Calculations on Sr3Hf2O7 in Cmc21 with r²SCAN yield a cell volume per atom of 14.6 A^3/atom.
With r²SCAN, we obtain for Th$_{5}$Sc$_{3}$ in Cmmm, orthorhombic a cell volume per atom of 29.7 A^3/atom.
Calculations on PrRu2Ge2 in I4/mmm, #139 with r²SCAN+rVV10 yield a cell volume per atom of 18.3 A^3/atom.
With r²SCAN, we obtain for TbPdAs in Pnma, orthorhombic a cell volume per atom of 19.3 A^3/atom.
Calculations on Cd2GeI6 in R-3m with r²SCAN+rVV10 yield a cell volume per atom of 35.8 A^3/atom.
With r²SCAN+rVV10, we obtain for BaMgBi2 in I4/mmm a cell volume per atom of 34.0 A^3/atom.
With r²SCAN, we obtain for 2H-AgGaO$_{2}$ a cell volume per atom of 12.0 A^3/atom. Measurements on AgGaO2 (Pna21) find a volume of 13.59 Å³/atom (293 K, diffraction).
Calculations on Bi2Si3O9 in P63/m with r²SCAN+rVV10 yield a cell volume per atom of 13.5 A^3/atom.
Calculations on orthorhombic CrVO4 in Cmcm with HSE06 yield a cell volume per atom of 11.5 A^3/atom. Measurements on it find a volume of 11.38 Å³/atom (diffraction).
With r²SCAN+rVV10, we obtain for LiBa$_{2}$Rh in R3m, rhombohedral a cell volume per atom of 35.2 A^3/atom.
Calculations on Ta$_{6}$W$_{5}$Ir in Immm, orthorhombic with r²SCAN yield a cell volume per atom of 16.6 A^3/atom.
With r²SCAN, we obtain for La$_{7}$Pt$_{5}$ in C2/m, monoclinic a cell volume per atom of 29.7 A^3/atom.
Calculations on Tl$_{4}$ThSe$_{4}$ in C2/m, monoclinic with HSE06+D3 yield a cell volume per atom of 29.7 A^3/atom.
With r²SCAN, we obtain for Zr$_{5}$Sb$_{3}$S in P6$_{3}$/mcm, hexagonal a cell volume per atom of 21.0 A^3/atom.
Calculations on Y$_{2}$RuOs$_{3}$ in P6$_{3}$/mmc, hexagonal with r²SCAN yield a cell volume per atom of 17.8 A^3/atom.
With HSE06, we obtain for BaAl2Sb2O7 in R32 a cell volume per atom of 17.3 A^3/atom.